r²SCAN predicts that the lithium strontium tantalum selenide Li2SrTa2Se7 in No. 139 has a DOS within ~0.4 eV of EF of 0.200 states/eV per atom. rev-vdW-DF2 gives the niobium tungsten molybdenum selenide NbW2MoSe8 in No. 25 (-1.2% axial strain in the [001] direction) (remark: doubtful: the average over energy may be far from the value at the Fermi level itself, and can even change the other way) a DOS within ~0.4 eV of EF of 0.268 states/eV per atom. LDA predicts that ordered ReS0.5Se1.5 in No. 164 has a DOS within ~0.4 eV of EF of 0.685 states/eV per atom. r²SCAN gives ZrTi3Si8 in Amm2 (-0.8% uniaxial strain along [010]) a DOS within ~0.4 eV of EF of 0.259 states/eV per atom, an E(ε) − E(0) of 0.746 meV per atom and a stress along the uniaxial loading direction (positive for tension) of -1.882 GPa. LDA predicts that ordered Mo0.5W0.5N in No. 156 has a DOS within ~0.4 eV of EF of 0.460 states/eV per atom. r²SCAN predicts that Mo3Ti3C2N4 in No. 156 has a DOS within ~0.4 eV of EF of 0.399 states/eV per atom. PBEsol predicts that TaSiC2 in No. 156 (+1.2% (0001) biaxial strain) has a DOS within ~0.4 eV of EF of 0.281 states/eV per atom, an E(ε) − E(0) of 4.547 meV per atom and an average in-plane stress (σxx + σyy)/2 (tensile > 0) of 5.025 GPa. PW91 predicts that intermetallic HfHgGa in No. 187 has a DOS within ~0.4 eV of EF of 0.438 states/eV per atom. LDA predicts that the gallium indium arsenide GaIn2As3 in No. 63 has a DOS within ~0.4 eV of EF of 0.496 states/eV per atom. LDA predicts that the molybdenum titanium nitride Mo2TiN3 in No. 10 has a DOS within ~0.4 eV of EF of 0.650 states/eV per atom. PBE gives hP12-WB2 in P63/mmc a DOS within ~0.4 eV of EF of 0.281 states/eV per atom. revPBE predicts that PtMn in P4/mmm has a DOS within ~0.4 eV of EF of 0.544 states/eV per atom and a largest on-site spin moment of 3.509 Bohr magnetons. When PtMn (P4/mmm) is measured, the ordered moment is 4.3 μB (for Mn, neutron diffraction). r²SCAN gives KCoF3 in P4/mmm (remark: doubtful: the run may have ended in a false, metastable or unconverged electronic or spin state) a DOS within ~0.4 eV of EF of 0.699 states/eV per atom and a largest on-site spin moment of 2.731 Bohr magnetons. Experiment gives KCoF3 (P4/mmm) an ordered moment of 3.33 μB (powder, for Co, neutron diffraction). PBE predicts that Ni4Mn4Co4Cu3Fe in No. 107 has a DOS within ~0.4 eV of EF of 0.943 states/eV per atom, a spin polarization near the Fermi level of 4.70 % and a largest on-site spin moment of 2.826 Bohr magnetons. r2SCAN+rVV10 gives Pb2Si4CGe5 in No. 156 a DOS within ~0.4 eV of EF of 0.303 states/eV per atom. PBE gives intermetallic Ta7Fe6 in No. 166 (+1.6% (0001) biaxial strain) a DOS within ~0.4 eV of EF of 1.050 states/eV per atom, a spin polarization near the Fermi level of -12.65 % and a largest on-site spin moment of 1.241 Bohr magnetons. PBEsol predicts that the titanium ruthenium oxide TiRuO4 in No. 31 (-2.25% uniaxial deformation along [001], cell otherwise fixed) (remark: doubtful) has a DOS within ~0.4 eV of EF of 0.412 states/eV per atom. rVV10 predicts that ZnIn2P2Br2 in R3m has a DOS within ~0.4 eV of EF of 0.297 states/eV per atom. PBEsol gives intermetallic Pd2Na in No. 194 a DOS within ~0.4 eV of EF of 0.638 states/eV per atom. r2SCAN+D3(BJ) gives the lanthanum germanide La5Ge3 in No. 193 a DOS within ~0.4 eV of EF of 0.873 states/eV per atom. LDA gives MgCuTe2 in P3m1 a DOS within ~0.4 eV of EF of 0.531 states/eV per atom. PBEsol predicts that the tungsten chromium oxide WCrO4 in No. 113 (-1.5% (110) biaxial strain) has a DOS within ~0.4 eV of EF of 0.165 states/eV per atom, a largest on-site spin moment of 1.225 Bohr magnetons, an E(ε) − E(0) of 10.31 meV per atom and an average in-plane stress (σxx + σyy)/2 (tensile > 0) of -10.45 GPa. r²SCAN predicts that W4Mo2Ir3Ag3 in Pm has a DOS within ~0.4 eV of EF of 0.613 states/eV per atom. PBE+D3(BJ) gives Mo3NbS4Se4 in No. 156 (+3% (0001) biaxial strain) a DOS within ~0.4 eV of EF of 0.229 states/eV per atom, an E(ε) − E(0) of 22.80 meV per atom and an average in-plane stress (σxx + σyy)/2 (tensile > 0) of 6.433 GPa. r²SCAN predicts that intermetallic PtNi4CuAl6 in No. 6 (+1.5% uniaxial deformation along [010], cell otherwise fixed) has a DOS within ~0.4 eV of EF of 0.316 states/eV per atom. LDA predicts that intermetallic HfMn2 in No. 194 has a DOS within ~0.4 eV of EF of 1.287 states/eV per atom. PBE+D3(BJ) predicts that lithium niobite in No. 156 (2 GPa) has a DOS within ~0.4 eV of EF of 0.266 states/eV per atom. LDA gives WNb3Te8 in Imm2 (remark: doubtful) a DOS within ~0.4 eV of EF of 0.640 states/eV per atom. WC predicts that Sb in Pm-3m (remark: doubtful) has a DOS within ~0.4 eV of EF of 0.555 states/eV per atom. vdW-DF-cx gives intermetallic CoAgGa in No. 156 (spin-unpolarized) a DOS within ~0.4 eV of EF of 0.966 states/eV per atom and a relative energy (reference: run with ferromagnetic initial moments) of 50.32 meV per Co atom. WC gives Pb3PSb in No. 3 (atomic ordering with P2 symmetry) a DOS within ~0.4 eV of EF of 0.382 states/eV per atom. PBEsol gives TaScSbP in No. 187 (35% unlike-species pairs, P-6m2 ordering) a DOS within ~0.4 eV of EF of 0.395 states/eV per atom and an energy measured from that of the P-6m2 ordering with an unlike-pair fraction of 30% of -16.03 meV per atom.